Simulation summary

According to PBEsol, MgB$_7$ (space group #12) has a calculated largest eigenvalue gap in the neighborhood of the Fermi level of 1.425 eV and a calculated ε(lowest unoccupied) − ε(highest occupied) of 1.425 eV. Experiment gives MgB7 (Imma) a band gap of 1.9 eV (single crystal, UV-vis spectroscopy). According to BEEF-vdW, the (001) Zn$_4$Ag$_2$Ba$_3$ surface (space group #12) (8.9 Å film) has an E$_{vac}$ − E$_F$ of 2.93 eV. At the MACE-MPA-0 (machine-learned potential) level, Sb$_5$Se$_8$ (space group #216) shows a C$_{11}$ of 21.55 GPa, a C$_{12}$ of 25.38 GPa and a C$_{44}$ of 4.15 GPa. According to PBEsol, a phosphorus substitutional on sulfur (next to 3 Hf and 3 Sc) in HfSc$_3$C$_2$S$_2$ (space group #156) (1 in 8) has a density of states within about 0.4 eV of the Fermi energy of 0.227 states/eV per atom. According to PBEsol, the (010) AgPt surface (space group #59) (7.1 Å film) has a surface energy σ of 1.37 J/m2. According to r2SCAN+D3(BJ)-ATM+SOC, the (010) LaRb$_3$Cl$_6$ surface (space group #12) (16.0 Å film) (remark: doubtful: it includes the strain energy of another functional's geometry) has a surface energy σ of 0.16 J/m2. At the vdW-DF-cx level, a neutral vacancy on the silicon sublattice (4-fold site) in GaCu$_4$Ca$_2$Si$_3$ (space group #115) (30-atom cell, from the pure elements) (remark: doubtful: it includes the strain energy of another functional's geometry) shows a defect formation enthalpy ΔH$_f$ of 1.73 eV. At the r2SCAN level, the (100) Zn$_3$Pt surface (space group #139) (9.5 Å film) shows a surface energy σ of 1.34 J/m2. At the r2SCAN level, Rb2SbF5 (space group Cmcm) (remark: doubtful) shows a directionally averaged hole effective mass (harmonic mean) of 7.237 m0. At the HSE12 level, the (001) Sr$_4$O$_3$F$_2$ surface (space group #12) (15.3 Å film) shows an ionization energy of 5.78 eV. At the r2SCAN level, Sn$_4$Ni$_3$ (space group #2) shows a density of states within about 0.4 eV of the Fermi energy of 0.414 states/eV per atom. According to r2SCAN+SOC, the (100) Ga$_2$PtHf$_2$ surface (space group #12) (9.0 Å film) has an E$_{vac}$ − E$_F$ of 4.26 eV. According to rev-vdW-DF2, a sheet of SnGeS$_2$Se$_2$ (space group #11) (3 layers) has a directionally averaged hole effective mass (harmonic mean) of 0.423 m0. According to optB88-vdW, a (001) film of WAl (about 12 Å thick ({100} on the underlying cubic axes), with Cu for the outermost Al) has a density of states within about 0.2 eV of the Fermi energy of 1.049 states/eV per atom. At the r2SCAN level, Nb6MoRu (space group I4/mmm) shows a unit cell dimension a of 4.569 angstrom, a c-axis lattice parameter of 13.07 angstrom, a ρ of 9.187 g/cc, a mean nearest-neighbour (NN) spacing of 2.791 angstrom and a shortest interatomic contact of 2.780 angstrom. At the PBEsol level, neutral chromium on the gallium site in GaCr$_3$V$_4$ (space group #123) (32-atom cell) shows a density of states within about 0.4 eV of the Fermi energy of 0.927 states/eV per atom. According to r2SCAN, PdCu$_4$O$_8$ (space group #216) has a compression modulus of 128 GPa. At the r2SCAN level, Cu$_2$HPS$_4$ (space group #1) shows an atomic volume of 16.8 Å^3/atom. According to HISS, neutral iron on the rhodium site in PtRhFe$_4$ (space group #216) (24-atom cell) has a highest spin magnetic moment among all atomic sites of 3.422 Bohr magnetons. According to PBEsol, Ge substituting for Si (next to 1 Mo, 5 Si and 4 W) in W3MoSi8 (space group Cmmm) (12.5% Ge) has a density of states within about 0.4 eV of the Fermi energy of 0.145 states/eV per atom. At the MACE-MPA-0 (machine-learned potential) level, a carbon substitutional on boron in Rb$_2$B$_2$Se$_7$ (space group #2) (1 in 8) shows a substitution energy E$_{sub}$ of 2.74 eV. According to PBEsol, the (110) ZnRhHf$_2$ surface (space group #123) (7.0 Å film) has an E$_{vac}$ − E$_F$ of 4.20 eV. At the r2SCAN+SOC level, the (11-20) Ru$_3$Nb$_2$Ti surface (space group #164) (4.4 Å film) (remark: doubtful: it includes the strain energy of another functional's geometry) shows a surface energy σ of 2.13 J/m2. At the HSE06 level, a (010) film of SnNi$_2$Sb (about 10 Å thick (on the ordered crystal's own axes), with Au for the outermost Sn) shows a density of states within about 0.2 eV of the Fermi energy of 0.461 states/eV per atom. According to MACE-MPA-0 (machine-learned potential), the (100) SnCs$_2$Cl$_3$Br surface (space group #107) (13.7 Å film) has a surface energy σ of 0.13 J/m2. According to HSE06, AuPtMg$_2$Ba (space group #107) has a calculated E$_g$ of 0.00 eV. According to HSE06, an arsenic substitutional on gallium in GaN (1 in 18) (remark: doubtful: it includes the strain energy of another functional's geometry) has a substitution energy E$_{sub}$ of 4.43 eV. According to rMS-RPBEl, a neutral interstitial hydrogen atom in zinc-blende BePo (32-atom cell) has a total magnetization of the cell of 1 Bohr magnetons. According to MS-PBEl, VLiRb$_2$F$_6$ (space group #225) has a spin polarisation near the Fermi level of 100 % and a highest spin magnetic moment among all atomic sites of 1.901 Bohr magnetons. At the MN15 level, an iridium substitutional on calcium in K2NiF4-type Ca$_2$SiO$_4$ (1 in 10) shows a calculated largest eigenvalue gap in the neighborhood of the Fermi level of 5.824 eV, a calculated ε(lowest unoccupied) − ε(highest occupied) of 5.824 eV, a total magnetization of the cell of 1 Bohr magnetons and a highest spin magnetic moment among all atomic sites of 0.849 Bohr magnetons. According to vdW-DF2, Cu$_2$AgI$_4$ (space group #82) has a density of states within about 0.4 eV of the Fermi energy of 0.757 states/eV per atom. According to rVV10, a sheet of MnTiS$_4$ (space group #10) (2 layers) has a magnetic moment of 0.49 μ_B/atom.